Calculated properties

* Fe1 Ti5 (P4/mmm, no. 123): GGA-PBEsol elastic constant C33 167.8 GPa, elastic constant C44 62.64 GPa, Poisson's ratio (Hill average) 0.325, longitudinal speed of sound in a polycrystal 6.167 km/s, transverse speed of sound in a polycrystal 3.142 km/s, elastic Debye temperature 423.2 K
* LaYBi2 (R-3m), +1% biaxial strain in the (10-10) plane: GGA-PBEsol (remark: without LO-TO splitting) highest zone-center phonon frequency 155 cm⁻¹
* Al1 Ga1 Mg1 S2 Se1 Te1 (P1, no. 1), -0.8% biaxial strain in the (001) plane: SOGGA mean electronic relative permittivity 6.093, long-wavelength refractive index (mean over directions) 2.468
* Ba4 Cu1 Zn1 (P4/mmm, no. 123): r²SCAN formation energy -0.05 eV per atom
* Al3 Ni2 Ru1 (P4/mmm, no. 123): DFT-LDA density of states within about 0.4 eV of the Fermi level 0.399 states/eV per atom
* Ag1 Cu1 O2 (C2/m, no. 12): GGA-PBEsol density 7.108 g/cm³, mean distance to the nearest neighbour 1.921 Å, lattice constant a 6.235 Å, lattice constant b 2.791 Å, lattice constant c 5.809 Å, β of the conventional cell 109.9 ° [experimental value: a = 6.062, b = 2.802, c = 5.859 Å (powder X-ray diffraction, on the paper's own axes)]
* Al1 B1 N2 (Pmn21, no. 31), at 12 GPa: HSE calculated smallest direct gap 6.168 eV
* cubic double perovskite Sr2AlTaO6, +1% biaxial strain in the (110) plane: optB88-vdW volume 12.1 Å³ per atom
* Cu1 Ti2 W1 (Fm-3m, no. 225): r2SCAN+rVV10 density of states within about 0.2 eV of the Fermi level 0.733 states/eV per atom, mean Fermi velocity 3.808 10⁵ m/s
* Cd1 Hg1 Te2 (P3m1, no. 156): rVV10 density 7.313 g/cm³, mean distance to the nearest neighbour 2.977 Å, lattice constant a 4.371 Å, lattice constant c 15.59 Å, mean distance from the Hg site to its 3 nearest neighbours 3.069 Å
* Ca1 Cs2 I4 (I4/mmm, no. 139), +0.8% biaxial strain in the (001) plane: r²SCAN calculated smallest direct gap 4.348 eV
* Cs2SeI4 (I4/mmm), +3% biaxial strain in the (001) plane: GGA-PBEsol lowest optical phonon at the zone centre (negative if imaginary) 16.01 cm⁻¹, mean electronic relative permittivity 3.791, long-wavelength refractive index (mean over directions) 1.947
* Hf2Mn3Ir (R-3m), -1% biaxial strain in the (11-20) plane: GGA-PBEsol (remark: not the ground state; doubtful) lowest optical phonon at the zone centre (negative if imaginary) 98.64 cm⁻¹
* Ga2 S1 Te1 (P63mc, no. 186): r2SCAN+D3(BJ) lowest optical phonon at the zone centre (negative if imaginary) 17.89 cm⁻¹
* Mg1 Se2 Zn1 (P3m1, no. 156): GGA-PBEsol volume 24.3 Å³ per atom
* Br2 La1 (R3m, no. 160), -1.2% biaxial strain in the (0001) plane: r2SCAN+D3(BJ) mean Fermi velocity 1.108 10⁵ m/s, energy relative to the unstrained cell 1.556 meV/atom, mean in-plane stress, positive in tension -0.692 GPa